DFT results

Task: estimate the SevenNet-l3i5 (machine-learned potential) result for a V_Si× center in tetragonal O₄SiZn₂ in I4̄2d (28-atom cell, from the pure elements).
Answer: defect formation enthalpy ΔHf 14.2 eV

Task: estimate the PBE result for rhombohedral CoTe₂Zn in R3m.
Answer: magnetic moment 0.4 μB per atom

Task: estimate the AM05 result for tetragonal HfN₂Ti in P4/mmm.
Answer: near-Fermi-level density of states (DOS, window half-width ≈ 0.4 eV) 0.398 states/eV per atom

Task: estimate the PBEsol result for a slab model of the (101̄0) surface of AlAs (about 14 Å thick, with Sb for the outermost As).
Answer: conduction band minimum below the vacuum level 3.8 eV

Q: What does LDA give for a neutral As-on-Ga antisite (site 5 of 5) in InGa5As5Sb in P3m1 (36-atom cell, from the pure elements)?
A: The defect formation enthalpy ΔHf is 1.8 eV.

Task: estimate the WC result for a V_Ti× center (site 2 of 2) in orthorhombic HfO₈Ti₃ in C222 (36-atom cell).
Answer: M_tot per cell 4 Bohr magnetons and largest atomic spin magnetic moment 1.062 Bohr magnetons

Task: estimate the SevenNet-l3i5+D3(BJ) (machine-learned potential) result for a nanosheet of monoclinic Bi₄GeSnTe₈ in Cm (1 layer).
Answer: formation energy per atom -0.2 eV per atom

Q: What does MACE-MPA-0 (machine-learned potential) give for a Ge_Al center in wurtzite AlN in P6₃mc (under -1.5% of biaxial strain in the (0001) plane, 1 in 18)?
A: The substitution energy E_sub is 3.2 eV.

Task: estimate the optB86b-vdW result for hexagonal AgCo₄Cu₃ in P6̄m2 (remark: doubtful: it includes the strain energy of another functional's geometry).
Answer: enthalpy of mixing ΔH_mix from the P6̄m2 end members CoAg and CoCu 24.09 meV/atom

Q: What does AM05 give for the (100) surface of monoclinic Fe₄Ni in C2/m (5.7 Å film)?
A: The near-Fermi-level density of states (DOS, window half-width ≈ 0.2 eV) is 1.093 states/eV per atom, the spin polarisation near the Fermi level is -64.16 % and the largest atomic spin magnetic moment is 2.953 Bohr magnetons.

Task: estimate the PBEsol result for the (111) surface of cubic Pt₃V in Pm3̄m (4.5 Å film).
Answer: mean nearest-neighbour distance 2.524 Å, slab thickness d between the centres of the outermost atoms 2.323 Å and separation of the closest pair of atoms 2.524 Å

Q: What does PBEsol give for a neutral Te vacancy (site 4 of 4) in PbCd2SeTe2 in Cm (36-atom cell)?
A: The calculated largest Eg near the Fermi energy is 0.731 eV and the calculated energy of the lowest unoccupied state relative to the highest occupied state is 0.731 eV.

Task: estimate the PBEsol result for the (0001) surface of hexagonal Si₂V (6.4 Å film).
Answer: magnetic moment 0.3 μB per atom

Task: estimate the PBEsol result for a V_Te× center (next to 2 Cd and 2 Hg) in tetragonal Cd₂HgTe₃ in I4̄m2 (30-atom cell, from the pure elements).
Answer: defect formation enthalpy ΔHf 1.8 eV

Q: What does optB86b-vdW give for a Caᵢ× center in cubic AsCa₆N₂Sb in Fm3̄m (30-atom cell) (remark: doubtful: the moment doesn't fit the electron count, so bands are partly filled on this k-mesh)?
A: The M_tot per cell is 0.667 Bohr magnetons and the largest atomic spin magnetic moment is 0.115 Bohr magnetons.

Task: estimate the r2SCAN result for Zn2Sn2AsP3 in C2.
Answer: average bond length from As to its 4 closest atoms 2.533 Å and average bond length from P to its 4 closest atoms 2.455 Å

Q: What does PBEsol give for the (100) surface of YSc2InN4 in I4/mmm (7.0 Å film)?
A: The specific surface energy is 1.1 J/m2.

Q: What does PET-OMAD-S+D3(BJ) (machine-learned potential) give for hexagonal CrSi₂ in P6₄22?
A: The average volume per atom is 11 Å^3/atom.
When CrSi2 (P6422) is measured, the volume is 12.02 Å³/atom (diffraction).

Task: estimate the PBEsol result for wurtzite CdO (under -1% of biaxial strain in the (0001) plane) (remark: doubtful).
Answer: lattice parameter c 5.781 Å

Task: estimate the PBEsol result for the (001) surface of fcc Ti (12.3 Å film).
Answer: near-Fermi-level density of states (DOS, window half-width ≈ 0.2 eV) 2.085 states/eV per atom

Q: What does PBE give for ullmannite-type NiSbSe?
A: The near-Fermi-level density of states (DOS, window half-width ≈ 0.4 eV) is 0.450 states/eV per atom.

Q: What does r2SCAN give for CaMg2 in P63/mmc?
A: The near-Fermi-level density of states (DOS, window half-width ≈ 0.4 eV) is 0.601 states/eV per atom.

Q: What does PW91 give for a S_N center (next to 1 Nb and 5 Zr) in orthorhombic N₄NbZr₃ in Cmmm (1 in 16)?
A: The near-Fermi-level density of states (DOS, window half-width ≈ 0.4 eV) is 0.357 states/eV per atom.

Q: What does PBEsol give for the (001) surface of orthorhombic CoMnSi in Pnma (6.8 Å film)?
A: The mean nearest-neighbour distance is 2.297 Å, the slab thickness d between the centres of the outermost atoms is 5.524 Å and the separation of the closest pair of atoms is 2.223 Å.

Q: What does LDA give for a neutral Mo vacancy in 2H-MoS2 in P63/mmc (24-atom cell)?
A: The largest atomic spin magnetic moment is 0.001 Bohr magnetons.

Task: estimate the PBE+D3(BJ) result for Ag substituting for Cd in H2CdO2 in P-3m1 (25% Ag).
Answer: M_tot per cell 1 Bohr magnetons and largest atomic spin magnetic moment 0.445 Bohr magnetons

Q: What does PBE0@PBE give for the (112̄0) surface of rhombohedral Al₂CS in R3m (8.6 Å film)?
A: The conduction band minimum below the vacuum level is 3.4 eV.

Q: What does PBE give for Ti substituting for In (site 4 of 4) in In4AlP5 in Cm (1 in 12) (remark: doubtful)?
A: The M_tot per cell is 1.001 Bohr magnetons and the largest atomic spin magnetic moment is 0.698 Bohr magnetons.

Q: What does PBE give for monoclinic Al₃As₆Ga₃In₂N₂ in C2?
A: The enthalpy of mixing ΔH_mix from the Pmm2 end members InGa₃NAs₃ and InAl₃NAs₃ is 2.189 meV/atom.

Q: What does PBEsol give for the (100) surface of MnP-type GeNi (5.3 Å film)?
A: The specific surface energy is 1.8 J/m2.

Q: What does HSE06@PBE give for the (0001) surface of rhombohedral Bi₂O₃ in R3̄c (9.2 Å film)?
A: The calculated band-gap energy is 3.2 eV.
Experiment gives bulk Bi2O3 (α, monoclinic, P21/c) a band gap of 2.8 eV.

Task: estimate the LDA result for the (112̄0) surface of hexagonal IrMo in P6̄m2 (4.1 Å film).
Answer: near-Fermi-level density of states (DOS, window half-width ≈ 0.2 eV) 1.292 states/eV per atom